DFT results

When NbBr4 in Cmce, orthorhombic is calculated with r²SCAN+rVV10, the enthalpy of formation is -1.03 eV/atom. When Fe4(OH)3Cl5 in P1 is calculated with r²SCAN, the enthalpy of formation is -1.13 eV/atom. When KGaGe2Se6 in P1, triclinic is calculated with r²SCAN+rVV10, the enthalpy of formation is -0.66 eV/atom. When LiMnO(SO4) in P-1, triclinic is calculated with r²SCAN+U, the enthalpy of formation is -1.91 eV/atom. When CuFeF6 in P2/c, monoclinic is calculated with GGA-PBE, the enthalpy of formation is -1.81 eV/atom. When TiTaAlC in P-3m1, trigonal is calculated with r²SCAN, the enthalpy of formation is -0.70 eV/atom. When LaMn3Ni2 in P6/mmm, hexagonal is calculated with r²SCAN, the enthalpy of formation is -0.20 eV/atom. We ran r²SCAN on FeTh2S5 in C2/c, monoclinic and found that its enthalpy of formation is -1.85 eV/atom. We ran r²SCAN on LaCoO3 in Pnma, orthorhombic and found that its enthalpy of formation is -2.55 eV/atom. Experimentally, LaCoO3 (R-3c) has a formation enthalpy of -1232 kJ/mol (powder, 298.15 K, acid solution calorimetry). We ran r²SCAN on Y3GaO6 in Cmc2_1, orthorhombic and found that its enthalpy of formation is -3.45 eV/atom. When Gd2Zn6Ge3 in P-62m is calculated with GGA-PBE, the enthalpy of formation is -0.40 eV/atom. We ran GGA-PBE on La2PtI2 in P-3m1, trigonal and found that its enthalpy of formation is -1.35 eV/atom. When YPtAs in P6_3/mmc, hexagonal is calculated with GGA-PBE, the enthalpy of formation is -1.21 eV/atom. When marcasite-type RuP2 in Pnnm, orthorhombic is calculated with GGA-PBE, the enthalpy of formation is -0.64 eV/atom. When CaLaIr4 in R-3m, rhombohedral is calculated with r²SCAN, the enthalpy of formation is -0.66 eV/atom. When FeV2S4 in C2/m, monoclinic is calculated with r²SCAN, the enthalpy of formation is -1.02 eV/atom.